Simulation summary

Task: estimate the LDA result for face-centered cubic gold.
Answer: density of states N(E) averaged over approximately EF ± 0.2 eV 0.299 states/eV per atom and mean Fermi velocity ⟨vF⟩ 13.01 10⁵ m/s

Task: estimate the PBE result for L10 iron platinum (P4/mmm) (biaxially strained by -0.8% in the (001) plane).
Answer: density of states N(E) averaged over approximately EF ± 0.2 eV 0.643 states/eV per atom, mean Fermi velocity ⟨vF⟩ 5.121 10⁵ m/s, spin polarisation of the electronic states near the Fermi level -39.64 %, maximum local spin moment 2.904 μB, strain-induced change in total energy 1.695 meV per atom and direction-averaged in-plane stress σip (positive for tension) -2.648 GPa
In experiments on FePt (P4/mmm), the ordered moment is 2.8 μB (for Fe, by neutron diffraction, on a bulk sample).

Task: estimate the PBEsol result for NbCu (R-3m) (at the lattice parameters of MoCu).
Answer: density of states N(E) averaged over approximately EF ± 0.2 eV 0.763 states/eV per atom and mean Fermi velocity ⟨vF⟩ 5.775 10⁵ m/s

Task: estimate the LDA result for Heusler Ni2MnSn (Fm-3m) (+1.6% biaxial strain in the (111) plane).
Answer: density of states N(E) averaged over approximately EF ± 0.2 eV 0.700 states/eV per atom, mean Fermi velocity ⟨vF⟩ 4.040 10⁵ m/s, spin polarisation of the electronic states near the Fermi level -30.58 %, maximum local spin moment 3.249 μB, strain-induced change in total energy 6.670 meV per atom and direction-averaged in-plane stress σip (positive for tension) 5.233 GPa

Task: estimate the PBEsol result for FeCo6 (R-3m) (-0.75% biaxial strain in the (0001) plane).
Answer: density of states N(E) averaged over approximately EF ± 0.2 eV 1.130 states/eV per atom, spin polarisation of the electronic states near the Fermi level -57.16 %, maximum local spin moment 2.156 μB, strain-induced change in total energy 1.711 meV per atom and direction-averaged in-plane stress σip (positive for tension) -3.686 GPa

Task: estimate the LDA result for TaGe (I-4m2).
Answer: density of states N(E) averaged over approximately EF ± 0.2 eV 0.575 states/eV per atom and mean Fermi velocity ⟨vF⟩ 5.802 10⁵ m/s

Q: What does LDA give for SrNb2C2 (P2/m)?
A: The density of states N(E) averaged over approximately EF ± 0.2 eV is 0.537 states/eV per atom.

Task: estimate the PBEsol result for CuGaS2 (P3m1) (-2% biaxial strain in the (0001) plane).
Answer: density of states N(E) averaged over approximately EF ± 0.2 eV 0.102 states/eV per atom, strain-induced change in total energy 7.495 meV per atom and direction-averaged in-plane stress σip (positive for tension) -3.183 GPa

Q: What does PBE give for Ti3CoPd2Ge3 (Amm2) (uniaxial strain ε = +1% along [001])?
A: The density of states N(E) averaged over approximately EF ± 0.2 eV is 0.775 states/eV per atom, the strain-induced change in total energy is 0.573 meV per atom and the tension-positive uniaxial stress is 1.367 GPa.

Q: What does LDA give for AgAl (R-3m) (starting model isostructural with CuPt)?
A: The density of states N(E) averaged over approximately EF ± 0.2 eV is 0.350 states/eV per atom.

Task: estimate the PW91 result for β-manganese dioxide (remark: not the ground state; doubtful).
Answer: density of states N(E) averaged over approximately EF ± 0.2 eV 0.126 states/eV per atom and spin polarisation of the electronic states near the Fermi level 69.51 %

Task: estimate the LDA result for Al2Cu (P-3m1) (+4.5% biaxial strain parallel to (11-20), zero out-of-plane strain).
Answer: density of states N(E) averaged over approximately EF ± 0.2 eV 0.265 states/eV per atom and mean Fermi velocity ⟨vF⟩ 10.40 10⁵ m/s

Task: estimate the PBEsol result for B2 AlNi (Pm-3m).
Answer: density of states N(E) averaged over approximately EF ± 0.2 eV 0.410 states/eV per atom, mean Fermi velocity ⟨vF⟩ 7.311 10⁵ m/s, Hill-averaged shear modulus GH 78.56 GPa, E_Hill 204.8 GPa, ν (Hill average) 0.303 and vL (polycrystal) 6.772 km/s
When it is measured, the shear modulus is 71.5 GPa (polycrystal, 295 K), the Young's modulus is 206 GPa (B2) and the Poisson's ratio is 0.318 (ultrasonic pulse-echo).

Task: estimate the PBEsol result for Ta2Hf2CN3 (P-6m2).
Answer: density of states N(E) averaged over approximately EF ± 0.2 eV 0.329 states/eV per atom

Task: estimate the WC result for ordered Ga0.5Al0.5 (Cm) (+2.25% [001]/[010] shear strain).
Answer: density of states N(E) averaged over approximately EF ± 0.2 eV 0.391 states/eV per atom, strain-induced change in total energy 0.762 meV per atom and stress in shear 0.560 GPa

Q: What does PBE+SOC give for Ti4AlC2Sn (P-6m2) (+6.75% shear strain between [11-20] and [0001])?
A: The density of states N(E) averaged over approximately EF ± 0.2 eV is 0.360 states/eV per atom.